formula & symmetry & system & theory & remark & result & measured \\
\hline
ZrGe3O8 & Immm & Bi substituting for Ge (site 2 of 2), 1 in 6 & r2SCAN & - & substitution energy 3.68 eV & - \\
GaAlAs2 & P3m1 & Be substituting for Al (site 3 of 3), 1 in 12 & PBEsol & doubtful: it includes the strain energy of another functional's geometry & substitution energy 1.00 eV & - \\
ordered Ga$_{0.5}$Al$_{0.5}$P & R3m & neutral vacancy on the phosphorus sublattice (next to 3 Ga and 1 P), supercell size: 28 atoms, reference: pure elements & PBEsol & - & defect formation enthalpy ΔH$_f$ 2.40 eV & - \\
ordered HfSn$_{0.5}$Si$_{0.5}$O$_4$ & Immm & - & PBEsol & - & effective mass of electrons 0.37 mₑ & - \\
gallium aluminum nitride (Ga$_2$AlN$_3$) & Immm & (010) surface, 4.2 Å thick layer & PBEsol & - & calculated electronic band gap 1.42 eV & Ga2AlN3 (alloy, P63mc): band gap = 4.09 eV (film, photoluminescence peak) \\
Cs & - & (110) thin film, ~8 Å thick & PBE & - & work function φ 2.11 eV & - \\
In$_4$Ga$_2$PAs$_5$ & Cm & - & SevenNet-l3i5 (machine-learned potential) & - & Voigt–Reuss–Hill shear modulus 26.03 GPa; aggregate Young's modulus Y (VRH) 67.09 GPa; ν$_{VRH}$ 0.289; Vickers hardness H$_V$ from an empirical formula 3.930 GPa; aggregate compressional wave velocity V$_P$ 4.134 km s⁻¹; polycrystalline shear wave velocity 2.252 km s⁻¹ & - \\
tungsten niobium oxide (WNbO$_4$) & Cmmm & (010) surface, 14.1 Å thick layer & PBEsol & - & DOS near E$_F$ (about ±0.2 eV) 0.460 states/eV per atom & - \\